DFT (PBEsol) run on low-cristobalite gallium orthophosphate finished: volume = 14.3 Å3/atom; vs experiment: volume 13.89 Å³/atom (diffraction)
BEEF-vdW run on ordered Ga0.4Al0.6As in C2 finished: volume = 23.9 Å3/atom
r²SCAN+rVV10 run on Mg3Cu2ZnSi2 in P3m1 finished: volume = 16.0 Å3/atom
SCAN+rVV10 run on FrInO2 in I-42d, -2% [100] uniaxial strain finished: volume = 21.3 Å3/atom
TM run on lutetium(III) oxide (Lu2O3) in P-3m1, at a pressure of 8 GPa finished: volume = 12.2 Å3/atom; vs experiment: Lu2O3 (I213) at ambient pressure: volume 13.94 Å³/atom (diffraction)
PET-MAD-S 1.6 (machine-learned potential) run on RbAgPo in P4/nmm finished: volume = 35.0 Å3/atom
r²SCAN-L run on Tl3NbSe4 in I-43m finished: volume = 31.7 Å3/atom
optB88-vdW run on trigonal Se in P3121, +0.75% uniaxial strain along [1-100] (remark: doubtful: it relaxed to a cell whose proportions differ from the given one's by over 8%) finished: volume = 27.0 Å3/atom; vs experiment: unstrained Se (P3121): volume 26.10 Å³/atom (diffraction)
PET-OMat-S (machine-learned potential) run on ordered Hf0.5Zr0.5Mo2 in F-43m finished: volume = 18.2 Å3/atom
mBEEF run on ordered Sr0.75Ca0.25O in Pm-3m, -1% [001] uniaxial strain finished: volume = 16.7 Å3/atom
BEEF-vdW run on Hf2Zr2Co4ZnCd in C2 finished: volume = 16.5 Å3/atom
DFT-LDA run on In6NPSb4 in Pmm2 finished: volume = 28.5 Å3/atom
HSE06 hybrid DFT run on IrCuZnGa in I-4m2 finished: volume = 13.5 Å3/atom
r²SCAN+D3(BJ) run on Hf3SeS4Te in P1 finished: volume = 24.8 Å3/atom
PET-MAD-S 1.6 (machine-learned potential) run on B3 zinc(II) oxide finished: volume = 11.8 Å3/atom; vs experiment: ZnO (P63mc): volume 11.80 Å³/atom (diffraction)
SevenNet-0 (machine-learned potential) run on Ba2HgSOBr2 in Cm finished: volume = 32.6 Å3/atom